According to revTPSS, InBiOTe (P4/nmm, No. 129) has an average DOS within approximately ±0.2 eV of the Fermi level of 0.392 states/eV per atom.

According to PW91, B2 CoAl (Pm-3m) (at 6 GPa) has an average DOS within approximately ±0.2 eV of the Fermi level of 0.401 states/eV per atom and an average band velocity magnitude at E$_F$ of 2.917 10⁵ m/s.

At the SCAN level, Bi (P4/nmm) (at 1.5 GPa) (remark: doubtful) shows an average DOS within approximately ±0.2 eV of the Fermi level of 0.535 states/eV per atom and an average band velocity magnitude at E$_F$ of 14.28 10⁵ m/s.

According to GGA-PBE, ScAuGa (P6$_3$mc, No. 186) (-1.6% biaxial strain in the (0001) plane) has an average DOS within approximately ±0.2 eV of the Fermi level of 0.690 states/eV per atom, a strain-induced change in total energy of 7.018 meV per atom and a mean in-plane stress σ$_∥$ (positive = tensile) of -3.787 GPa.

At the WC level, NbMoCN (R3m, No. 160) (-1% biaxial strain in the (0001) plane) shows an average DOS within approximately ±0.2 eV of the Fermi level of 0.379 states/eV per atom, an average band velocity magnitude at E$_F$ of 5.380 10⁵ m/s, a strain-induced change in total energy of 3.935 meV per atom and a mean in-plane stress σ$_∥$ (positive = tensile) of -5.805 GPa.

At the GGA-PBEsol level, titanium disulfide (P$\bar{3}$m1, No. 164) (+3% biaxial strain in the (0001) plane) (remark: doubtful) shows an average DOS within approximately ±0.2 eV of the Fermi level of 0.160 states/eV per atom.

At the GGA-PBEsol level, CoPt2NiSi4 (Pm) (-2% uniaxial strain along [001]) shows an average DOS within approximately ±0.2 eV of the Fermi level of 0.257 states/eV per atom, a strain-induced change in total energy of 3.587 meV per atom and a stress along the uniaxial loading direction (positive for tension) of -4.218 GPa.

According to DFT-LDA, La$_2$CuAl (P4/mmm, No. 123) (-0.5% uniaxial strain along [001]) has an average DOS within approximately ±0.2 eV of the Fermi level of 0.882 states/eV per atom and an average band velocity magnitude at E$_F$ of 3.209 10⁵ m/s.

According to GGA-PBE, Ti$_3$C$_2$ (R3m, No. 160) (+2% biaxial strain in the (0001) plane) has an average DOS within approximately ±0.2 eV of the Fermi level of 0.456 states/eV per atom, a strain-induced change in total energy of 12.25 meV per atom and a mean in-plane stress σ$_∥$ (positive = tensile) of 7.998 GPa.

At the DFT-LDA level, δ′-niobium nitride (started as P63/mmc) shows an average DOS within approximately ±0.2 eV of the Fermi level of 0.212 states/eV per atom and an average band velocity magnitude at E$_F$ of 4.513 10⁵ m/s.

At the DFT-LDA level, antiperovskite Ti$_3$TlC shows an average DOS within approximately ±0.2 eV of the Fermi level of 0.825 states/eV per atom.

At the SCAN level, HfSnSe$_2$Te$_2$ (P3m1, No. 156) (on the lattice of HfPtSe2Te2) shows an average DOS within approximately ±0.2 eV of the Fermi level of 0.183 states/eV per atom.

According to GGA-PBE, ReMoO$_6$ (P4mm, No. 99) has an average DOS within approximately ±0.2 eV of the Fermi level of 0.170 states/eV per atom.

According to GGA-PBE, AuIn$_3$ (P6$_3$/mmc, No. 194) (on the lattice of NiIn3) (remark: doubtful) has an average DOS within approximately ±0.2 eV of the Fermi level of 0.405 states/eV per atom.

In experiments on Cs (Im-3m), the Young's modulus is 1.75 GPa (298 K). In experiments on Cs (bcc, Im-3m), the shear modulus is 0.66 GPa. At the GGA-PBE level, fcc cesium shows an average DOS within approximately ±0.2 eV of the Fermi level of 0.848 states/eV per atom, an average band velocity magnitude at E$_F$ of 7.080 10⁵ m/s, an isotropic shear modulus μ (Hill approximation) of 2.20 GPa, a VRH Young's modulus of 5.90 GPa, a C$_{11}$ of 7.12 GPa and a C$_{12}$ of 5.53 GPa.

At the GGA-PBE level, ordered W$_{0.5}$Mo$_{0.5}$N (P3m1, No. 156) shows an average DOS within approximately ±0.2 eV of the Fermi level of 0.353 states/eV per atom.

According to DFT-LDA, KSbCuO$_3$ (Imm2, No. 44) has an average DOS within approximately ±0.2 eV of the Fermi level of 0.196 states/eV per atom.

At the WC level, SnBi (I$\bar{4}$m2, No. 119) shows an average DOS within approximately ±0.2 eV of the Fermi level of 0.540 states/eV per atom and an average band velocity magnitude at E$_F$ of 10.52 10⁵ m/s.

According to SCAN, ordered Hf$_{0.5}$Ti$_{0.5}$N (P4/mmm, No. 123) (at 4 GPa) has an average DOS within approximately ±0.2 eV of the Fermi level of 0.382 states/eV per atom and an average band velocity magnitude at E$_F$ of 7.865 10⁵ m/s.

At the r2SCAN+rVV10 level, BiVSe$_4$ (Cm, No. 8) (at 1 GPa) shows an average DOS within approximately ±0.2 eV of the Fermi level of 0.487 states/eV per atom, an electron spin polarization in an energy window around E$_F$ of 6.37 % and a maximum local spin moment of 1.052 μ_B.

At the SCAN level, CoAg$_2$Ni (Pmm2, No. 25) (at 12 GPa) shows an average DOS within approximately ±0.2 eV of the Fermi level of 0.659 states/eV per atom, an electron spin polarization in an energy window around E$_F$ of -53.66 % and a maximum local spin moment of 2.019 μ_B.

According to GGA-PBE, In$_4$AlN$_4$As (Imm2, No. 44) has an average DOS within approximately ±0.2 eV of the Fermi level of 0.149 states/eV per atom.

According to r2SCAN+D3(BJ), selenium (Pm$\bar{3}$m, No. 221) has an average DOS within approximately ±0.2 eV of the Fermi level of 0.458 states/eV per atom and an average band velocity magnitude at E$_F$ of 16.82 10⁵ m/s.

According to GGA-PBEsol, Nb3MoO6 (R3) (+1% biaxial strain in the (0001) plane, other dimensions held) has an average DOS within approximately ±0.2 eV of the Fermi level of 0.678 states/eV per atom, a strain-induced change in total energy of 3.182 meV per atom and a mean in-plane stress σ$_∥$ (positive = tensile) of 4.914 GPa.

At the GGA-PBE level, Ag$_3$In$_3$Au$_2$ (Pmm2, No. 25) (at 4 GPa) shows an average DOS within approximately ±0.2 eV of the Fermi level of 0.291 states/eV per atom.

At the GGA-PBE level, AgAlOSe (Pmm2, No. 25) (at 2 GPa) (remark: doubtful) shows an average DOS within approximately ±0.2 eV of the Fermi level of 0.307 states/eV per atom.

At the r2SCAN meta-GGA level, PtPdGeSi (Pmc2$_1$, No. 26) (-0.8% uniaxial strain along [001]) shows an average DOS within approximately ±0.2 eV of the Fermi level of 0.238 states/eV per atom, a strain-induced change in total energy of 0.625 meV per atom and a stress along the uniaxial loading direction (positive for tension) of -1.461 GPa.

As measured, FeF2 (P42/mnm) has an ordered moment of 4.05 μB (rutile, powder, for Fe, neutron diffraction). According to DFT-LDA, iron(II) fluoride (P4$_2$/mnm, No. 136) (remark: not the ground state) has an average DOS within approximately ±0.2 eV of the Fermi level of 0.616 states/eV per atom, an electron spin polarization in an energy window around E$_F$ of -100 % and a maximum local spin moment of 3.396 μ_B.

According to GGA-PBE, TiW (Cmmm, No. 65) (+2.4% uniaxial strain along [001]) has an average DOS within approximately ±0.2 eV of the Fermi level of 1.456 states/eV per atom, an average band velocity magnitude at E$_F$ of 3.852 10⁵ m/s, a strain-induced change in total energy of 5.141 meV per atom and a stress along the uniaxial loading direction (positive for tension) of 4.639 GPa.

At the DFT-LDA level, Mn$_3$Co$_4$ (R$\bar{3}$m, No. 166) (-2% biaxial strain in the (0001) plane) shows an average DOS within approximately ±0.2 eV of the Fermi level of 1.460 states/eV per atom, a strain-induced change in total energy of 19.21 meV per atom and a mean in-plane stress σ$_∥$ (positive = tensile) of -16.65 GPa.

At the rSCAN level, MgAlCH (P4/mmm, No. 123) shows an average DOS within approximately ±0.2 eV of the Fermi level of 0.071 states/eV per atom.

According to rev-vdW-DF2, TaMoTe$_4$ (P$\bar{6}$m2, No. 187) (-2.4% biaxial strain in the (0001) plane) has an average DOS within approximately ±0.2 eV of the Fermi level of 0.669 states/eV per atom and a mean in-plane stress σ$_∥$ (positive = tensile) of -3.637 GPa.